DFT results

Ga2Si2O7 (Fd-3m), under 6 GPa pressure / PBEsol / electron effective mass m* 0.29 mₑ
InCo2Sb (P-6m2) / PBE / heat of formation 0.1 eV/atom
Pt4Na7Sb (R3) / MACE-MPA-0 (machine-learned potential) / minimum optical phonon frequency ω_min at the Γ point (imaginary modes negative) 28.22 cm⁻¹
Ga3PSb2 (P3m1) / PBEsol / a-axis lattice constant 4.168 Å / c lattice constant 10.23 Å / theoretical density 5.221 g/cm³ / ⟨dNN⟩ 2.497 Å
ScTaO4 (Cmc21), under uniaxial strain of +3% in the [010] direction / r²SCAN / calculated minimum direct band gap 3.786 eV
ZnGeO2 (P4mm), keeping the SnGeO2 lattice / r2SCAN+rVV10 (remark: doubtful) / orientationally averaged effective hole mass (harmonic average) 0.975 mₑ
Cs2O, atomically thin sheet / HSE06 / electron affinity 0.9 eV
3R graphite (C), +1% (0001) biaxial strain / rev-vdW-DF2 / V/N 9 Å3/atom; vs experimental value: unstrained C (R-3m): volume = 8.74 Å³/atom (diffraction)
Co7Cu3 (Amm2), +1% uniaxial strain along [010] / PBEsol / V/N 11 Å3/atom
Te-I / LDA (remark: doubtful) / C44 50.54 GPa / ν_VRH 0.240 / longitudinal acoustic velocity (polycrystalline average) 3.347 km/s / polycrystalline shear wave velocity 1.958 km/s / Debye temperature (elastic) 205.8 K; vs experimental value: C44 = 31.4 GPa (trigonal, adiabatic), Poisson's ratio = 0.33 (hexagonal), longitudinal speed of sound = 2610 m/s (hexagonal, 293 K), transverse speed of sound = 1.41 km/s (polycrystal, 98% dense, ultrasonic pulse-echo), Debye temperature = 153 K (low-temperature value)
macedonite (PbTiO3), -1% (110) biaxial strain / optB88-vdW / orientationally averaged effective hole mass (harmonic average) 0.498 mₑ / strain-induced change in total energy 1.818 meV atom⁻¹ / ⟨σ∥⟩ (tension positive) -1.987 GPa
Pb4SnTe5 (I4/mmm) / PBEsol / orientationally averaged effective hole mass (harmonic average) 0.103 mₑ / VRH shear modulus G 27.15 GPa / E_VRH 67.20 GPa / C11 77.50 GPa / C12 46.97 GPa
ZrSiO4 (Cmmm), keeping the TiSiO4 lattice / PBE (remark: without LO-TO splitting) / ω_max(Γ) 958 cm⁻¹; vs experimental value: unstrained ZrSiO4 (zircon, tetragonal, I41/amd): highest zone-centre phonon = 1008 cm⁻¹ (Raman spectroscopy)
ScInO3 (R32), under uniaxial strain of -0.5% in the [1-100] direction / PBEsol / a-axis lattice constant 5.382 Å / c lattice constant 14.47 Å / theoretical density 5.682 g/cm³ / ⟨dNN⟩ 2.090 Å / shortest Sc–X distance (X in the first shell) 2.063 Å / longest Sc bond length in the first coordination shell 2.184 Å
Ti3Mo3Cu7 (R3m) / PET-OMat-S (machine-learned potential) / minimum optical phonon frequency ω_min at the Γ point (imaginary modes negative) 83.80 cm⁻¹
In2GaAlP4 (Pmm2) / LDA (remark: doubtful: it includes the strain energy of another functional's geometry) / heat of formation -0.3 eV/atom